Compound  Space group  Case  Functional  Remark  Result  experiment
zinc-blende InSb  F-43m  ε_[110] = +3.6%, uniaxial  GAM  -  E<sub>strain</sub> 6.729 meV atom⁻¹; tension-positive uniaxial stress 1.582 GPa  -
Al2SnTe  I-42d  -  DFT (r2SCAN)  without LO-TO splitting  highest-frequency Γ mode without LO–TO splitting 341 1/cm  -
AgCuGe<sub>2</sub>Sr  I-4m2  -  optB88-vdW  -  theoretical bandgap energy 0.00 eV  -
Ga4Bi2AsSb  P3m1  -  AM05  doubtful: it includes the strain energy of another functional's geometry  E<sub>f</sub> -0.04 eV per atom  -
BiMg<sub>4</sub>Sb<sub>3</sub>Sr<sub>2</sub>  Amm2  -  hybrid DFT (HSE06)  -  E<sub>f</sub> -0.74 eV per atom  -
Mg<sub>3</sub>MnSe<sub>4</sub>  P-42m  -  N12  -  highest spin moment of any atom 4.191 μ_B  -
LaAlTa2O8  P2/m  -  DFT (PBEsol)  -  polycrystalline transverse sound velocity 3.103 km s⁻¹; Debye temperature from elastic wave velocities 449.3 K  -
CuP<sub>2</sub>Y  I-4m2  -  DFT (r2SCAN)  -  V/N 17.6 A^3/atom  CuP2Y (Cmme): volume 17.13 Å³/atom (diffraction)